Simulation summary

| Crystal | Symmetry | System | Method | Remark | Result | measured |
|---|---|---|---|---|---|---|
| Li2NbTaO6 | R-3 | - | DFT-PBE | - | volume 10.9 Å3/atom | - |
| sodium vanadium nitride Na3V6N11 | P4bm | +1.2% biaxial strain in the (100) plane | DFT-r2SCAN | - | reciprocal of the direction-averaged inverse hole effective mass 1.702 mₑ; strain-induced change in total energy 1.246 meV atom⁻¹; avg. in-plane stress (+ = tension) 1.201 GPa | - |
| ordered Sn0.4Ge0.6S0.2Se0.8 | Cm | - | MACE-MPA-0 (machine-learned potential) | - | volume 24.7 Å3/atom | - |
| IrCu2 | P-3m1 | -4.5% biaxial strain in the (0001) plane, other dimensions held | SCAN | - | mean density of states in a window of roughly ±0.2 eV centred on EF 0.537 states/eV per atom | - |
| Rh-Cu compound RhCu | P-6m2 | - | PET-OMat-S (machine-learned potential) | - | bulk modulus 185 GPa | - |
| B2 TiCu | - | started as P4/mmm | DFT-r2SCAN | doubtful: it includes the strain energy of another functional's geometry | total energy with respect to the CuPt structure type -238.7 meV atom⁻¹ | - |
| CuZn4O5 | I-4m2 | - | LAK | - | net spin moment 0.10 μB per atom | - |
| MgGeN2 | P3m1 | +1.6% biaxial strain in the (0001) plane | DFT-PBEsol | - | unit-cell edge length a 3.260 Å; length of lattice vector c 5.327 Å; theoretical density 4.231 g cm⁻³; mean nearest-neighbor separation 1.887 Å; distance from magnesium to the closest atom in its first coordination shell 2.004 Å; longest Mg–neighbour distance in the first coordination sphere 2.149 Å | unstrained MgGeN2 (Pna21): density = 4.41 g/cm³ (X-ray density, X-ray powder diffraction) |
| ordered HfS0.5Se0.5Te | P3m1 | P3m1 order with 40% unlike pairs | PBE+D3(BJ) | - | volume 25.8 Å3/atom | - |
| YNbO4 | P21/c | - | DFT-PBEsol | - | ΔEf -3.20 eV/atom | - |
| fluorite-type CoSi2 | Fm-3m | - | DFT-PBE | - | mean density of states in a window of roughly ±0.2 eV centred on EF 0.339 states/eV per atom; Fermi-surface average of vF 7.499 10⁵ m/s | - |
| CSi3O8 | C2/m | - | DFT-r2SCAN | - | theoretical lowest direct band-gap energy E_dir 3.648 eV | - |
| gallium monoselenide | - | 2D form, +1.5% biaxial strain in its plane | PBE0@PBE | - | conduction band minimum below the vacuum level 3.44 eV | - |
| scandium gallium nitride Sc2GaN3 | P-3m1 | - | PET-OMat-S (machine-learned potential) | - | elastic constant C44 72.55 GPa; Poisson's ratio νH in the Hill approximation 0.302; longitudinal acoustic velocity (polycrystalline average) 7.888 km/s; polycrystalline shear wave velocity 4.198 km/s; Debye temperature (elastic) 628.7 K | - |
| Li4AsH | I41/a | -2.25% uniaxial strain along [001] | r²SCAN+D3(BJ)-ATM | - | volume 14.6 Å3/atom | - |
| Zr-Rh-Al-Bi compound Zr2Rh4AlBi | R-3m | - | DFT-PBEsol | - | ΔEf -0.74 eV/atom | - |
| CuIn | R-3m | at 20 GPa | DFT-PBE | - | mean density of states in a window of roughly ±0.2 eV centred on EF 0.333 states/eV per atom; Fermi-surface average of vF 11.73 10⁵ m/s | - |
| barium triselenide | P-421m | - | GLLB-SC | - | theoretical electronic band gap 2.02 eV | band gap = 1.6 eV (powder, optical absorption edge) |
| B2 RhAl | Pm-3m | - | PET-MAD-S 1.6 (machine-learned potential) | - | volume 13.2 Å3/atom | - |
| Mo4Se7S | - | sheet, +2% biaxial strain in its plane | HSE06@PBE | - | theoretical electronic band gap 1.85 eV | - |
| lead hafnium oxide | P4mm | - | PBE+U | - | volume 14.6 Å3/atom | PbHfO3 (Pbam): volume = 13.97 Å³/atom (diffraction) |
| HfZrGe2O8 | I-4 | - | SevenNet-l3i5+D3(BJ) (machine-learned potential) | - | ΔEf -2.64 eV/atom | - |
| NaNbSeS | P-6m2 | -1.5% uniaxial strain along [0001] | DFT (LDA) | - | unit-cell edge length a 3.419 Å; length of lattice vector c 14.14 Å; theoretical density 5.264 g cm⁻³; mean nearest-neighbor separation 2.578 Å; distance from sodium to the closest atom in its first coordination shell 2.740 Å; longest Na–neighbour distance in the first coordination sphere 2.828 Å | - |
| ZrSn2GeSi2N8 | Pm | - | DFT (LDA) | - | theoretical lowest direct band-gap energy E_dir 1.561 eV | - |
| B1 tantalum(IV) carbide | - | -3% biaxial strain in the (001) plane, other dimensions held | DFT-PBE | without LO-TO splitting | highest phonon wavenumber at q = 0 (without LO–TO splitting) 641 cm-1 | - |
| ordered Hf0.75Ti0.25N | Pm-3m | +3% biaxial strain in the (001) plane | DFT-PBE | - | volume 11.9 Å3/atom | - |
| GeBiSbTe4 | I-4m2 | - | DFT-r2SCAN | doubtful: it includes the strain energy of another functional's geometry | ΔEf -0.02 eV/atom | - |
| vanadium niobium molybdenum oxide V2NbMoO8 | Pm | - | DFT-PBE | - | volume 11.0 Å3/atom | - |
| BiSbTe3 | - | sheet | vdW-DF-cx | doubtful | conduction band minimum below the vacuum level 4.26 eV | - |
| VZrSe4 | - | sheet, +2.4% biaxial strain in its plane | DFT (LDA) | - | net spin moment 0.18 μB per atom | - |
| zirconium niobium nitride Zr3NbN4 | Cmmm | +2.25% shear strain between [001] and [010] | DFT-PBEsol | - | frequency of the lowest Γ-point optical mode (negative values denote imaginary frequencies) 138.3 cm-1 | - |
| h-BN | P63/mmc | -1.5% biaxial strain in the (0001) plane | rev-vdW-DF2 | doubtful | reciprocal of the direction-averaged inverse hole effective mass 1.125 mₑ | - |